| Crystal | Space group | Case | Theory | Cell volume per atom [Å^3/atom] | experiment |
|---|---|---|---|---|---|
| Li₄Cr₂Ti₃V₃O₁₆ | P1 | - | r²SCAN+U | 10.3 | - |
| Ta₆SnSb | Pm-3 | - | r²SCAN | 18.4 | - |
| ZrTaOs | Imma | - | r²SCAN | 18.4 | - |
| Tl₅Nb₂S₄Cl₉ | Immm | - | r²SCAN+rVV10 | 25.6 | - |
| Ba₆CeO₈ | Fm-3m | - | r²SCAN | 21.7 | - |
| Lu₆MnIn₅O₁₈ | Cm | - | r²SCANh | 13.2 | - |
| Co₂MnGe | P4/mmm | - | r²SCAN | 11.6 | - |
| BaZnBe₂O₄ | P-62c | - | r²SCAN | 12.1 | - |
| Zn₃Al₂S₆ | R3 | - | HSE | 21.1 | - |
| Ba₅Si₈O₂₁ | C2/c | - | r²SCAN | 15.7 | volume = 15.52 Å³/atom (diffraction) |
| Ta₂NiS₄ | P-3m1 | - | r²SCAN+rVV10 | 16.5 | - |
| pyrochlore Lu₂Ti₂O₇ | - | - | r²SCAN+rVV10 | 11.3 | - |
| melilite-type Nd₂Be₂SiO₇ | - | - | r²SCAN | 11.3 | volume = 11.31 Å³/atom (diffraction) |
| Zr₂Fe₃Ni₄ | C2/m | - | r²SCAN | 13.3 | - |
| Ta₂CrRe | Fm-3m | - | r²SCAN | 15.6 | - |
| Al2Ti5N3 | R-3m | no spin | r²SCAN | 12.3 | - |
| Ti₆C | P-31m | - | r²SCAN | 15.8 | - |
| Ta₂CoAl₃ | R-3m | - | r²SCAN | 14.6 | - |
| LiSc₄Se₅ | I4/m | - | r²SCAN | 20.2 | - |
| W₂NiP₃ | C2/m | - | r²SCAN | 14.0 | - |
| (H3O)2HfF6 | P-3m1 | - | r²SCAN+rVV10 | 12.4 | - |
| Sb₄(CO₄)(PO₄)₃ | Cm | - | vdW-DF-cx | 12.7 | - |
| Ba₂PdCu | Pmmn | - | r²SCAN | 31.7 | - |
| GdMoB4 | Pbam | - | r²SCAN | 10.7 | - |